DFT results

Formula, Symmetry, Case, measured, Functional, Remark, Result
wurtzite gallium nitride, P6_3mc, "(0001) biaxial strain, ε = +3%", "unstrained GaN (P63mc): density 6.1 g/cm³ (298 K); unstrained GaN (hexagonal, P63mc): a = 3.19, c = 5.18 Å", PBE, -, unit-cell parameter a 3.315 angstrom; c lattice constant 5.176 angstrom; density 5.643 g/cm³; mean nearest-neighbour (NN) spacing 1.982 angstrom; shortest Ga nearest-neighbour distance 1.982 angstrom; maximum first-shell bond length around gallium 2.008 angstrom
CoFe, P-6m2, [0001] axis strained uniaxially by +1%, unstrained CoFe (phase not stated): density 8031 kg/m³, PBE, doubtful, unit-cell parameter a 2.458 angstrom; c lattice constant 3.970 angstrom; density 9.173 g/cm³; mean nearest-neighbour (NN) spacing 2.440 angstrom; shortest Fe nearest-neighbour distance 2.440 angstrom; maximum first-shell bond length around iron 2.458 angstrom
ZrTiV2N4, P2/m, +1.2% biaxial strain in the (001) plane, -, r²SCAN, doubtful, unit-cell parameter a 5.241 angstrom; b lattice parameter 3.076 angstrom; c lattice constant 5.225 angstrom; density 6.235 g/cm³; mean nearest-neighbour (NN) spacing 2.115 angstrom; shortest Zr nearest-neighbour distance 2.205 angstrom
Au2Na, Fd-3m, under 2.5 GPa pressure, "Au2Na (Cu2Mg type (C15), Fd-3m) at ambient pressure: a = 7.81 Å", PBEsol, -, unit-cell parameter a 7.771 angstrom; density 11.80 g/cm³; mean nearest-neighbour (NN) spacing 2.906 angstrom
palmierite-type Ba3Nb2O8, R-3m, [1-100] axis strained uniaxially by +3%, "unstrained Ba3Nb2O8 (R-3m): a = 6.048, c = 21.289 Å (diffraction)", r²SCAN, -, unit-cell parameter a 6.184 angstrom; c lattice constant 21.21 angstrom; density 5.251 g/cm³; mean nearest-neighbour (NN) spacing 2.029 angstrom; shortest Ba nearest-neighbour distance 2.559 angstrom; maximum first-shell bond length around barium 2.798 angstrom
LaCrGe3, P63/mmc, +3% biaxial strain in the (11-20) plane, "unstrained LaCrGe3 (P63/mmc): a = 6.176, c = 5.745 Å (295 K, neutron powder diffraction)", PBE, -, unit-cell parameter a 6.329 angstrom; c lattice constant 5.931 angstrom; density 6.751 g/cm³; mean nearest-neighbour (NN) spacing 2.654 angstrom; shortest Ge nearest-neighbour distance 2.539 angstrom; maximum first-shell bond length around germanium 2.679 angstrom
In2AlAs3, I-4m2, -, -, r²SCAN, -, unit-cell parameter a 4.212 angstrom; c lattice constant 17.89 angstrom; density 5.037 g/cm³; mean nearest-neighbour (NN) spacing 2.556 angstrom
AlGa4TaTi4, C2/m, -, -, PBE, -, unit-cell parameter a 8.985 angstrom; b lattice parameter 3.989 angstrom; c lattice constant 8.947 angstrom; density 7.026 g/cm³; mean nearest-neighbour (NN) spacing 2.801 angstrom; conventional unit-cell parameter β 90.31 °
CoNi2O6Te, R3, "(0001) biaxial strain, ε = +3%", -, PBE, -, unit-cell parameter a 5.319 angstrom; c lattice constant 13.56 angstrom; density 5.995 g/cm³; mean nearest-neighbour (NN) spacing 2.033 angstrom; ε_zz (z normal to the (0001) plane) -2.929 %
Co2Fe3Ni7, Pmm2, "(001) biaxial strain, ε = +3.6%", -, PBEsol, -, unit-cell parameter a 3.604 angstrom; b lattice parameter 3.617 angstrom; c lattice constant 10.01 angstrom; density 8.858 g/cm³; mean nearest-neighbour (NN) spacing 2.447 angstrom; shortest Fe nearest-neighbour distance 2.433 angstrom
CoIrNi2Si8, R-3m, [0001] axis strained uniaxially by +2%, -, PBEsol, -, unit-cell parameter a 3.816 angstrom; c lattice constant 38.58 angstrom; density 6.074 g/cm³; mean nearest-neighbour (NN) spacing 2.331 angstrom; shortest Ni nearest-neighbour distance 2.336 angstrom; maximum first-shell bond length around nickel 2.377 angstrom
lead(II) oxide (PbO), -, two-dimensional crystal, -, PBE, -, unit-cell parameter a 4.029 angstrom; mean nearest-neighbour (NN) spacing 2.344 angstrom; vertical distance between the top and bottom atoms 2.397 angstrom; shortest O nearest-neighbour distance 2.344 angstrom; maximum first-shell bond length around oxygen 2.344 angstrom
cubic ReO3, Pm-3m, started as Pm-3m, "a = 3.75 Å (cubic ReO3 type, approximate value), density 7.43 g/cm³", PBEsol, -, unit-cell parameter a 3.744 angstrom; density 7.411 g/cm³; mean nearest-neighbour (NN) spacing 1.872 angstrom; minimum distance from Re to any other atom 1.872 angstrom
chalcopyrite copper gallium diselenide, I-42d, -, "a = 5.618, c = 11.01 Å (chalcopyrite, 298 K), density 5.57 g/cm³ (chalcopyrite, 298 K)", PBEsol, -, unit-cell parameter a 5.569 angstrom; c lattice constant 11.07 angstrom; density 5.631 g/cm³; mean nearest-neighbour (NN) spacing 2.394 angstrom; shortest Ga nearest-neighbour distance 2.434 angstrom; maximum first-shell bond length around gallium 2.434 angstrom
1T-tin diselenide, -, [0001] axis strained uniaxially by -1.5%, "unstrained SnSe2 (P-3m1): a = 3.81, c = 6.14 Å (single crystal); unstrained SnSe2 (trigonal, P-3m1): density 6.01 g/cm³", PBE+D3(BJ), -, unit-cell parameter a 3.850 angstrom; c lattice constant 5.917 angstrom; density 6.047 g/cm³; mean nearest-neighbour (NN) spacing 2.732 angstrom; shortest Se nearest-neighbour distance 2.732 angstrom; maximum first-shell bond length around selenium 2.732 angstrom
B6Fe4La3Ru4, Fmm2, -, -, PBEsol, -, unit-cell parameter a 5.297 angstrom; b lattice parameter 9.747 angstrom; c lattice constant 16.80 angstrom; density 8.497 g/cm³; mean nearest-neighbour (NN) spacing 2.223 angstrom; shortest Ru nearest-neighbour distance 2.165 angstrom
AuInTe2, P-6m2, under 0.5 GPa pressure, -, LDA, -, unit-cell parameter a 4.598 angstrom; c lattice constant 21.16 angstrom; density 7.290 g/cm³; mean nearest-neighbour (NN) spacing 2.749 angstrom; shortest Au nearest-neighbour distance 2.655 angstrom; maximum first-shell bond length around gold 2.886 angstrom
O8Ru3W, Pmmm, "(001) biaxial strain, ε = +1%", -, r²SCAN, -, unit-cell parameter a 3.100 angstrom; b lattice parameter 6.507 angstrom; c lattice constant 6.472 angstrom; density 7.822 g/cm³; mean nearest-neighbour (NN) spacing 1.961 angstrom; shortest Ru nearest-neighbour distance 1.956 angstrom
V2O2Se, I41md, at 1.5 GPa, -, PBEsol, -, unit-cell parameter a 5.581 angstrom; c lattice constant 8.905 angstrom; density 5.097 g/cm³; mean nearest-neighbour (NN) spacing 1.977 angstrom; shortest V nearest-neighbour distance 1.872 angstrom; maximum first-shell bond length around vanadium 1.888 angstrom
MgO3Zn2, P3m1, "(0001) biaxial strain, ε = +3%", -, PBE, -, unit-cell parameter a 3.394 angstrom; c lattice constant 15.21 angstrom; density 4.444 g/cm³; mean nearest-neighbour (NN) spacing 2.021 angstrom; shortest Mg nearest-neighbour distance 2.015 angstrom; maximum first-shell bond length around magnesium 2.016 angstrom
Ge2Pt3Zn3, Pm, "(001) biaxial strain, ε = -0.8%", -, PBEsol, -, unit-cell parameter a 5.401 angstrom; b lattice parameter 3.938 angstrom; c lattice constant 5.854 angstrom; density 12.36 g/cm³; mean nearest-neighbour (NN) spacing 2.532 angstrom; shortest Ge nearest-neighbour distance 2.512 angstrom
Fe4MnO8, C2/m, -, -, PBE+U, -, unit-cell parameter a 10.28 angstrom; b lattice parameter 6.005 angstrom; c lattice constant 6.331 angstrom; conventional unit-cell parameter β 125.9 °
PbSSnTe, Amm2, -, -, rev-vdW-DF2, -, unit-cell parameter a 4.490 angstrom; b lattice parameter 4.373 angstrom; c lattice constant 11.99 angstrom; density 6.848 g/cm³; mean nearest-neighbour (NN) spacing 2.820 angstrom
Al7La2Ni, I4_1md, -, -, PBE, -, unit-cell parameter a 6.174 angstrom; c lattice constant 21.26 angstrom